According to DFT (r2SCAN), Sc3Se2S2 [No. 12] (-1% uniaxial strain parallel to [010]) has a V/N of 22.2 A^3/atom.
According to Tersoff (force field), SiGe [No. 187] (-0.75% equibiaxial strain in (10-10)) has a V/N of 21.0 A^3/atom.
In experiments on SrP (P-62m), the volume is 28.14 Å³/atom (diffraction). At the DFT (r2SCAN) level, SrP [No. 194] (initial structure: wurtzite) shows a V/N of 36.8 A^3/atom.
According to DFT-LDA, HgZnS2 [No. 156] (at 2 GPa) has a V/N of 21.0 A^3/atom.
At the DFT (r2SCAN) level, Zr2CdN [Cmcm] shows a V/N of 17.0 A^3/atom.
At the HSE03 level, AuMo3 [No. 223] shows a V/N of 15.6 A^3/atom.
In experiments on C24H12B2N4S4 (P-1) at ambient pressure, the volume is 12.53 Å³/atom (173 K, diffraction). According to r2SCAN+D3(BJ), C24H12B2N4S4 [P-1] (at 1.5 GPa) has a V/N of 11.0 A^3/atom.
At the DFT (r2SCAN) level, SrC4O4 [No. 141] shows a V/N of 15.1 A^3/atom.
At the DFT (r2SCAN) level, Tl3RuY3Ge2 [No. 189] shows a V/N of 22.8 A^3/atom.
In experiments on YN (Fm-3m), the volume is 14.65 Å³/atom (diffraction). At the DFT-LDA level, rock-salt YN shows a V/N of 14.1 A^3/atom.
According to PET-OMat-S (machine-learned potential), Al2Cr3MoC2 [No. 156] has a V/N of 11.7 A^3/atom.
According to DFT (r2SCAN), Ga2CuHf6 [No. 189] has a V/N of 19.3 A^3/atom.
At the DFT (PBEsol) level, Ni2GeSi [P4/nmm] shows a V/N of 12.1 A^3/atom.
At the PET-OMat-S+D3(BJ) (machine-learned potential) level, CsRb4I5 [No. 71] shows a V/N of 50.8 A^3/atom.
According to DFT (PBEsol), CuAg3Se2 [No. 155] (-1.5% equibiaxial strain in (11-20)) has a V/N of 20.1 A^3/atom.
At the hybrid DFT (HSE06) level, Nb3Ta5N6 [No. 12] shows a V/N of 11.6 A^3/atom.
When unstrained Ga2Se3 (Cc) is measured, the volume is 24.56 Å³/atom (diffraction). According to DFT (r2SCAN), beta-Ga2Se3 (-2% uniaxial strain parallel to [001]) has a V/N of 24.9 A^3/atom.
When unstrained HfB2 (P6/mmm) is measured, the volume is 9.90 Å³/atom (diffraction). At the DFT (PBEsol) level, AlB2-type HfB2 [P6/mmm] (+2% uniaxial strain along [0001]) shows a V/N of 9.9 A^3/atom.
At the DFT (r2SCAN) level, AgH2OCl [Pmma] (+1% biaxial strain in the (001) plane) shows a V/N of 13.9 A^3/atom.
According to DFT (PBEsol), V3TaTi2C4 [No. 164] has a V/N of 11.4 A^3/atom.
In the lab, C5H4N2O3S2 (P-1) at ambient pressure shows a volume of 11.38 Å³/atom (293 K, diffraction). According to PET-MAD-S 1.6+D3(BJ) (machine-learned potential), C5H4N2O3S2 [No. 2] (at 1.5 GPa) (remark: doubtful: it relaxed to a cell whose proportions differ from the given one's by over 8%) has a V/N of 10.1 A^3/atom.
At the MACE-MPA-0 (machine-learned potential) level, Co4Cu5 [I4/mmm] shows a V/N of 11.5 A^3/atom.
At the vdW-DF-cx level, SnCdBr6 [No. 148] shows a V/N of 29.1 A^3/atom.
At the DFT (r2SCAN) level, V2HfN [No. 129] shows a V/N of 12.7 A^3/atom.
At the DFT (r2SCAN) level, Ga7N3As3Sb [No. 44] shows a V/N of 17.9 A^3/atom.
As measured, Sb (R-3m) has a volume of 29.96 Å³/atom (4 K, diffraction). At the hybrid DFT (HSE06) level, bcc Sb shows a V/N of 26.1 A^3/atom.
In the lab, unstrained SiO2 (C2/c) shows a volume of 11.39 Å³/atom (diffraction). At the hybrid DFT (HSE06) level, coesite (SiO2) [No. 15] (-1.6% equibiaxial strain in (010)) shows a V/N of 11.3 A^3/atom.
According to SCAN, CdMgS2 [No. 123] has a V/N of 19.0 A^3/atom.
At the TM level, RhBO3 [No. 167] shows a V/N of 9.1 A^3/atom.
According to SevenNet-0 (machine-learned potential), TiMo2Ru3 [P-6m2] has a V/N of 15.0 A^3/atom.
According to DFT (PBEsol), trirutile Ta2CuO6 (-4.5% uniaxial strain parallel to [110]) (remark: doubtful: the cell isn't fully relaxed) has a V/N of 11.1 A^3/atom.
At the DFT (r2SCAN) level, Cd5MgSTe5 [Pmm2] shows a V/N of 33.2 A^3/atom.